## 1T-hafnium diselenide (P$\bar{3}$m1), [11$\bar{2}$0], [1$\bar{1}$00] shear strain component = +3.38%
GW (G0W0 from HSE06) results
calculated band gap E$_g$: 1.29 eV
observed: unstrained HfSe2 (P-3m1): band gap 1.31 eV (20 K, transmittance and thermoreflectance)

## Ir$_2$USi$_2$ (I4/mmm)
MACE-MPA-0 (machine-learned potential) results
ΔH$_f$: -0.78 eV/atom

## β-InSe (P63/mmc), +2% uniaxial strain along [0001]
PET-MAD-S 1.6+D3(BJ) (machine-learned potential) results
remark: without LO-TO splitting
highest phonon wavenumber at q = 0 (without LO–TO splitting): 232 cm^-1
observed: unstrained InSe (P63/mmc): highest zone-centre phonon 227 cm⁻¹ (micro-Raman at room temperature)

## LiZnInSe3 (Cm)
GGA-PBEsol results
volumetric mass density: 4.771 g/cm^3
average distance from each atom to its closest neighbor: 2.464 Å
length of lattice vector a: 13.65 Å
lattice constant b: 4.096 Å
cell parameter along the c axis: 5.838 Å
conventional-cell β: 115.3 °

## PbMg$_2$Cl$_6$ (P$\bar{3}$1m), +1.5% equibiaxial strain in (0001)
TM results
E$_{strain}$: 2.007 meV atom⁻¹
average in-plane normal stress (+ tensile, − compressive): 0.922 GPa

## Ru2NiSn (P4/mmm)
r²SCAN results
volume per atom: 14.3 Å³ per atom

## NaScAg2Cl6 (R3)
rSCAN results
remark: doubtful
m$_h$* (harmonic average over directions): 4.266 m0

## ordered Sn$_{0.25}$Ge$_{0.75}$P (Pm)
vdW-DF2 results
remark: doubtful: it includes the strain energy of another functional's geometry
relative energy E$_{rel}$ (reference: C2/m ordering): 3.820 meV atom⁻¹

## Al$_2$CrNb$_3$C$_2$ (P3m1)
PET-OMat-S (machine-learned potential) results
remark: without LO-TO splitting
highest phonon wavenumber at q = 0 (without LO–TO splitting): 646 cm^-1

## Sn$_3$SeTe$_2$ (I4/mmm), at a pressure of 3 GPa
r²SCAN results
length of lattice vector a: 4.349 Å
cell parameter along the c axis: 18.39 Å
volumetric mass density: 6.589 g/cm^3
average distance from each atom to its closest neighbor: 3.013 Å

## AgIn3Sb2Se2 (P-4m2)
MACE-MPA-0 (machine-learned potential) results
volume per atom: 32.6 Å³ per atom

## CdSr$_2$Sb$_2$ (Cmc2$_1$)
HSE results
calculated band gap E$_g$: 1.24 eV

## Bi$_3$FeO$_7$ (C222$_1$)
LDA+U results
remark: not the ground state
density of states N(E) averaged over approximately E$_F$ ± 0.4 eV: 0.315 states/eV per atom
spin polarisation of the electronic states near the Fermi level: 28.82 %
maximum site-projected spin moment: 3.390 μB

## Nb2Cr2CN2 (Imm2)
r²SCAN results
ΔH$_f$: -0.61 eV/atom

## Re$_2$Nb$_2$S$_5$Te$_3$ (P3m1)
r²SCAN+D3(BJ) results
density of states N(E) averaged over approximately E$_F$ ± 0.4 eV: 0.726 states/eV per atom

## GaAl$_4$Zn$_3$ (R$\bar{3}$m)
vdW-DF3-opt2 results
density of states N(E) averaged over approximately E$_F$ ± 0.2 eV: 0.345 states/eV per atom

## tetragonal BaTiO3 (P4mm)
GGA-PBEsol results
remark: doubtful: two programs disagree under PBEsol
optical transition energy (median): 6.141 eV

## PbSn2HgSe4 (Cmmm)
HSE results
density of states N(E) averaged over approximately E$_F$ ± 0.2 eV: 0.071 states/eV per atom

## Al$_2$MgSe$_2$Te$_2$ (C2)
GGA-PBEsol results
remark: doubtful
m$_h$* (harmonic average over directions): 0.376 m0

## MgCdSeTe (R3m)
evGW@r²SCAN results
calculated band gap E$_g$: 2.45 eV

## Mn$_3$Mg$_4$S$_6$Se (R3m), lattice parameters set to Mg$_4$Hg$_3$S$_6$Se values
HSE results
average distance from each atom to its closest neighbor: 2.502 Å
average nearest-neighbor distance at the 4-coordinate Mn site: 2.518 Å

## alpha-NbO2 (I41/a)
HSE results
length of lattice vector a: 13.71 Å
cell parameter along the c axis: 5.938 Å
volumetric mass density: 5.949 g/cm^3
average distance from each atom to its closest neighbor: 1.947 Å
shortest O–neighbor distance in the first coordination shell: 1.914 Å
maximum distance from O to its first-shell neighbors: 2.164 Å
observed: a = 13.71, c = 5.985 Å (tetragonal, distorted rutile superstructure, X-ray diffraction), density 5.9 g/cm³ (single crystal, 293 K)

## SrTiF$_6$ (strontium hexafluorotitanate) (R$\bar{3}$m)
r²SCAN results
m$_h$* (harmonic average over directions): 2.826 m0
Voigt–Reuss–Hill shear modulus: 23.64 GPa
isotropic Young's modulus in the Voigt–Reuss–Hill (VRH) scheme: 63.52 GPa
elastic stiffness c11: 101.8 GPa
elastic stiffness c12: 65.09 GPa

## Sn$_3$Ca$_4$O$_{10}$ (I4/mmm)
SCAN0 results
calculated minimum vertical band gap: 5.525 eV